| compound | symmetry | system | functional | remark | result | experiment |
|---|---|---|---|---|---|---|
| HfNbC2 | R-3m | (11-20) face, 4.8 Å film | PBEsol | - | calculated band gap 0.00 eV | - |
| Re3MoO12 | P4/mmm | neutral vacant O site (VO) (site 5 of 5), 32-atom cell, from the pure elements | PBEsol | doubtful | defect formation energy 3.27 eV | - |
| WTe2 | Pmn21 | - | r²SCAN | - | calculated band gap 0.00 eV | WTe2 (1T' monolayer, Pmn21): band gap = 0.06 eV (monolayer, film, doped, ARPES) |
| BaNCSCl | P21/m | (010) surface, 11.4 Å film | PET-OMat-S (machine-learned potential) | - | surface energy 0.25 J/m² | - |
| IrO2 | P42/mnm | P substituting for O, 1 in 16 | PBEsol | - | lattice constant a 4.547 Å; lattice constant c 3.193 Å; mean distance from the doped site to its 3 nearest neighbours 2.109 Å; change in volume per atom 4.171 % | - |
| B2 TiFe | - | - | r²SCAN | - | density of states within about 0.4 eV of the Fermi level 0.270 states/eV per atom | - |
| MgCdSn2O6 | Cm | - | PBE | - | energy of formation -1.68 eV per atom | - |
| Be8Cu2MgCd | P-4m2 | Pd substituting for Cu, 1 in 8 | PBE | doubtful | substitution energy -1.70 eV | - |
| Fe14CoPd | Pm-3m | - | PBE | - | volume 11.9 Å³ per atom | - |
| cadmium indium selenide | I-42m | (101) face, 15.5 Å film | PBEsol | - | ionization potential 5.70 eV | - |
| SnZnSe2 | R3m | sheet, 2 layers | rev-vdW-DF2 | - | mean electron mass 0.43 electron masses | - |
| beta-trisilicon tetranitride | - | O at the N position (ON) (site 2 of 2), 1 in 16 | PBE | - | substitution energy 1.03 eV | - |
| manganese monoarsenide | Pnma | (100) face, 10.8 Å film | PBE | - | work function 4.77 eV | - |
| NbRu3Al2 | P-3m1 | (10-10) face, 15.0 Å film | PET-MAD-S 1.6 (machine-learned potential) | - | surface energy 2.93 J/m² | - |
| La2PI2 | P-3m1 | - | PBE+D3(BJ) | - | volume 34.2 Å³ per atom | - |
| Ti2AlN | P6_3/mmc | C at the N position (CN), 1 in 8 | PBE | - | density of states within about 0.4 eV of the Fermi level 0.439 states/eV per atom | - |